Computed values

formula & symmetry & system & expt. & method & cell volume per atom [A^3/atom] \\
\hline
trigonal Hg3 Pb2 S8 Zn3 & P3m1 & - & - & PET-OMAD-S (machine-learned potential) & 24.6 \\
monoclinic C1 N2 Nb1 Ta2 & Pm & uniaxial strain ε = +0.75% along [010] & - & GGA-PBE & 11.9 \\
trigonal Al1 Ga1 In2 N4 & P3m1 & (11$\bar{2}$0) plane strained biaxially by +1.5% & - & GGA-PBE & 13.8 \\
orthorhombic Pd3 Ti2 & Cmcm & - & volume 15.33 Å³/atom (diffraction) & r²SCAN & 15.5 \\
alpha-cristobalite germania & - & (001) plane strained biaxially by +2.4% & unstrained GeO2 (P42/mnm): volume 9.22 Å³/atom (diffraction) & PET-OMat-S (machine-learned potential) & 16.3 \\
monoclinic Ni1 Pd2 Ru1 Si4 & Pm & uniaxial strain ε = -2.4% along [100] & - & MACE-MPA-0 (machine-learned potential) & 13.8 \\
WMoS4 & R3m & +2.25% biaxial strain in the (0001) plane & - & PET-OMat-S+D3(BJ) (machine-learned potential) & 18.1 \\
trigonal La2 Lu2 O9 Y2 & P3m1 & uniaxial strain ε = +1.2% along [0001] & - & MACE-MPA-0 (machine-learned potential) & 14.4 \\
Ag & Fm-3m & at 4 GPa & Ag (Fm-3m) at ambient pressure: volume 17.05 Å³/atom (293 K, diffraction) & PET-OMat-S (machine-learned potential) & 17.1 \\
C15 ScAl$_2$ & Fd$\bar{3}$m & uniaxial strain ε = +0.75% along [111] & - & PET-OMAD-S (machine-learned potential) & 17.8 \\
orthorhombic Cd2 Hg2 Se1 Te3 & Pmmm & - & - & DFT-LDA & 25.6 \\
wurtzite ZnTe & P63mc & - & volume 27.59 Å³/atom (diffraction) & TPSS & 29.1 \\
TaVS5 & I4mm & at 4 GPa & - & GGA-PBEsol & 28.7 \\
orthorhombic N2 O1 Ta1 Ti1 & Fmmm & - & - & GGA-PBE & 11.7 \\
KScF4 & I-4m2 & - & KScF4 (C2/m): volume 16.71 Å³/atom (293 K, diffraction) & SCAN & 15.9 \\
cubic Sn1 Ti3 & Pm$\bar{3}$m & - & - & GGA-PBE & 18.0 \\